Computed values

## Si₃F₁₀ [#8]
r2SCAN+D4 results
E_f: -3.22 eV/atom

## Bi₂Sn₇Pt₃ [#156]
r2SCAN meta-GGA results
modulus of rigidity: 19 GPa
Young's modulus E: 53 GPa

## Sn₂MgCaN₄ [#166]
r2SCAN meta-GGA results
calculated band-gap energy: 2.29 eV

## Nb3Cl8 [P3m1]
r2SCAN+rVV10 results
maximum local magnetic moment: 0.17 μ_B
saturation magnetic polarisation Js: 0.00 T
ferromagnetic stabilization energy relative to the lowest competing magnetic order: -2 meV per magnetic atom

## Ba3ThSe7 [Imm2]
r2SCAN+rVV10 results
E_f: -1.92 eV/atom

## Cu₃AgSiS₄ [#215]
GGA-PBE results
calculated density: 4.70 g/cm3
energy relative to the most stable decomposition products: 164 meV/atom
cohesive energy per atom: 3.53 eV/atom
total DOS at the Fermi energy: 0.08 per eV per atom

## Al₃Ga₂V₁₁ [#115]
GGA-PBE results
volume per atom: 13.9 A^3/atom

## Mo₃Zr [#223]
r2SCAN meta-GGA results
calculated density: 9.07 g/cm3
energy relative to the most stable decomposition products: 354 meV/atom
cohesive energy per atom: 5.39 eV/atom
total DOS at the Fermi energy: 1.01 per eV per atom

## Rb3SbSe2F4 [C2]
GW (G0W0 from HSE06) results
calculated band-gap energy: 4.28 eV

## V₂MgO₄ [#14]
r2SCAN+U results
total magnetic moment per atom: 0.00 μ_B/atom

## calcium fluorosilicate [#148]
r2SCAN meta-GGA results
bulk modulus K: 12 GPa

## Ba2YNbO6 [Fm-3m]
HSE06 hybrid DFT results
calculated smallest direct gap: 4.50 eV
measured: band gap = 3.8 eV (powder, diffuse reflectance)

## RuMn₂ [#62]
r2SCAN meta-GGA results
total magnetic moment per atom: 0.00 μ_B/atom

## Ba₃Ag₂O₅Br [#123]
r2SCAN+rVV10 results
maximum local magnetic moment: 0.46 μ_B
saturation magnetic polarisation Js: 0.00 T
absolute spin polarisation at the Fermi level: 0.0 %
ferromagnetic stabilization energy relative to the lowest competing magnetic order: -20 meV per magnetic atom

## NbIrSr₂O₆ [#14]
HSE06 hybrid DFT results
calculated band-gap energy: 2.77 eV

## ordered TiSn₀.₅Ge₀.₅O₃ [#146]
r2SCAN+rVV10 results
calculated smallest direct gap: 1.57 eV

## Nb₃LiO₂N₂ [#194]
r2SCAN meta-GGA results
calculated density: 7.08 g/cm3
energy relative to the most stable decomposition products: 24 meV/atom
cohesive energy per atom: 6.47 eV/atom
total DOS at the Fermi energy: 0.14 per eV per atom

## Ba₂SbBSe₅ [#5], gap: HSE06, wavelength: 589, thickness: 500
r2SCAN+rVV10 with independent particles and HSE06's gap, where absorption reaches 1 per μm results
remark: by direct transitions alone, 0.34 eV above the indirect gap
photon energy at which the absorption coefficient reaches 1 μm⁻¹: 2.55 eV

## Cl2·H2O [P21]
PBE+D3 results
calculated smallest direct gap: 2.73 eV

## hafnium disulfide [#164]
r2SCAN meta-GGA results
volume per atom: 23.6 A^3/atom

## MnRhIr [I4mm]
r2SCAN meta-GGA results
total magnetic moment per atom: 0.00 μ_B/atom

## SnRbF₃ [#11]
rev-vdW-DF2 results
volume per atom: 21.9 A^3/atom
measured: SnRbF3 (P21/c): volume = 20.64 Å³/atom (296 K, diffraction)

## lanthanum diarsenide [#2]
r2SCAN, harmonic results
lowest zone-center optical phonon frequency from r2SCAN (imaginary modes shown as negative): 51 1/cm
highest zone-centre mode frequency from r²SCAN, neglecting LO–TO splitting: 254 1/cm
lowest phonon frequency at cell-doubling wave vectors from r2SCAN (negative values denote imaginary modes): 25 1/cm
r2SCAN most negative phonon frequency (0 if no imaginary modes): 0 1/cm
maximum phonon wavenumber at the r2SCAN level: 254 1/cm
r²SCAN mean phonon frequency: 130 1/cm

## Os₅CeB₃ [#6]
r2SCAN meta-GGA results
modulus of rigidity: 119 GPa
Young's modulus E: 311 GPa

## ordered Cs₀.₅K₀.₅SrCl₃ [#71]
r2SCAN+rVV10 results
calculated density: 2.78 g/cm3
cohesive energy per atom: 4.00 eV/atom

## V₄Mn₃Cs₄O₁₅ [#148]
r2SCAN+U results
maximum local magnetic moment: 4.28 μ_B
saturation magnetic polarisation Js: 0.00 T
ferromagnetic stabilization energy relative to the lowest competing magnetic order: -2 meV per magnetic atom

## BaNaSeF [#129]
r2SCAN meta-GGA results
E_f: -2.63 eV/atom

## TiVAs2 [P-3m1], j: 0.35, double counting: fixed, kelvin: 600
PBEsol+DMFT at 600 K with J = 0.35 eV and a fixed double counting, paramagnetic results
DMFT-calculated electronic gap of the paramagnet: 0.0 eV
m*/m_band (DMFT): 1.5
electronic specific heat coefficient γ per formula unit from dynamical mean-field theory: 13.3 mJ/(mol K²)
maximum persistent local moment μ_loc (one Cartesian component, paramagnetic DMFT): 0.6 μ_B
maximum DMFT instantaneous local moment √⟨m_z²⟩: 1.87 μ_B

## MgVO3 [Cm]
r2SCAN meta-GGA results
E_f: -2.70 eV/atom

## RbAgO2 [Cmcm]
GGA-PBE results
volume per atom: 22.6 A^3/atom

## Mn5RhIr2 [Cmmm]
r2SCAN with spin-orbit coupling in second variation results
r2SCAN orbital moment on the atom with the largest magnetic moment: 0.031 μ_B

## ilmenite nickel(II) titanate
HSE06 hybrid DFT results
calculated band-gap energy: 4.21 eV